Simulation summary

monoclinic CGeSiSn (No. 8), under an applied pressure of 20 GPa by LDA => calculated E_gap 0.0 eV
monoclinic BaPbS4Sn2 (No. 12) by PBE => calculated E_gap 1.0 eV
tetragonal N5Nb3V2 (No. 139), (001) plane strained biaxially by -0.5% by PBEsol => calculated E_gap 0.0 eV
trigonal Al3AsP2 (No. 156) by HSE06@PBE => calculated E_gap 2.0 eV
Mn3Co2Ni (P-3m1) by LDA => calculated E_gap 0.0 eV
vanadium(III) oxide bromide, 2D sheet by optB86b-vdW+U (remark: doubtful: the run may have ended in a false, metastable or unconverged electronic or spin state) => calculated E_gap 0.0 eV
Bi2Sb2As3Br3 (Cm), -2.4% uniaxial strain along [010] by PBE+D3(BJ) => calculated E_gap 0.0 eV
tetragonal AgInSe (No. 123), under an applied pressure of 15 GPa by WC => calculated E_gap 0.0 eV
monoclinic AlGa5N6 (No. 8) by RPBE => calculated E_gap 2.0 eV
rhombohedral NbPS2Sc (No. 160), (0001) plane strained biaxially by -1% by PBE+D3(BJ) => calculated E_gap 0.0 eV
tetragonal lithium metaniobate (No. 127) by PBE0@PBE => calculated E_gap 4.3 eV; vs experiment: LiNbO3 (R3c): band gap 4.0 eV (approximate)
tetragonal CuNaO (No. 139), (001) plane strained biaxially by +2% by PBE0 => calculated E_gap 3.4 eV
cubic Cr4MgNiO8 (No. 216) by PBE (remark: doubtful) => calculated E_gap 0.0 eV
HfZrO4 (P-4m2), -3% uniaxial strain along [001], other dimensions held by GW (G₀W₀@LDA) => calculated E_gap 5.8 eV
triclinic CuFeO12V4 (No. 2), ε_[100] = +1%, uniaxial by LDA (remark: doubtful: the gap is so narrow that the bands may be crossed or inverted) => calculated E_gap 0.1 eV
NaCl-type thallium monoiodide by HSE06@PBE => calculated E_gap 2.7 eV; vs experiment: TlI (Cmcm): band gap 2.79 eV
Ti2CuAl (P4/mmm), -0.5% biaxial strain in the (001) plane by PBEsol => calculated E_gap 0.0 eV
monoclinic MoReSe8W2 (No. 6), ε_[100] = -1.2%, uniaxial by PBE+D3(BJ) => calculated E_gap 0.0 eV
orthorhombic tridymite (silicon(IV) oxide) (No. 20), +2% (001) biaxial strain, out-of-plane dimension fixed by HSE06 => calculated E_gap 7.2 eV; vs experiment: unstrained SiO2 (amorphous): band gap 8.9 eV (approximate)
rhombohedral AgCl2Li (No. 166), ε_[0001] = -1%, uniaxial by PBE+D2 => calculated E_gap 2.6 eV
monoclinic S5Se3Sn4 (No. 8) by TPSS => calculated E_gap 0.7 eV; vs experiment: SnS1.25Se0.75 (alloy, P-3m1): optical gap 1.71 eV (300 K, piezoreflectance)
SnGe3Se4 (Pm), +0.75% uniaxial strain along [010] by LDA => calculated E_gap 0.3 eV
zinc-blende yttrium(III) nitride by HSE06 => calculated E_gap 3.0 eV; vs experiment: YN (Fm-3m): band gap 1.5 eV
monoclinic HgMg3S2Se2 (No. 8) by HSE06@PBE => calculated E_gap 2.2 eV
orthorhombic CdCu3S4 (No. 38) by PBE => calculated E_gap 0.0 eV
monoclinic Mg2O3Zn (No. 12), C2/m atomic arrangement with 50% mixed pairs by HSE06@PBE => calculated E_gap 4.5 eV
tetragonal O2SnZn (No. 99) by PBE0 => calculated E_gap 3.1 eV
rhombohedral Cd3S3Se2Zn2 (No. 160), ε_[1-100] = -1.5%, uniaxial by LDA => calculated E_gap 1.1 eV
rhombohedral Bi2STe2 (No. 160) by HSE06@PBE => calculated E_gap 1.0 eV; vs experiment: Bi2STe2 (R-3m): band gap 0.22 eV (polycrystal, from the Seebeck coefficient against temperature)
RbScTi2O6 (I-42m) by GLLB-SC => calculated E_gap 3.9 eV
monoclinic C4Ta2TiV (No. 10), (001) plane strained biaxially by +3% by LDA (VWN) => calculated E_gap 0.0 eV
L12 LaPb3, (001) plane strained biaxially by -2% by PBEsol => calculated E_gap 0.0 eV; vs experiment: unstrained LaPb3 (Pm-3m): band gap 0 eV (a metal, no gap)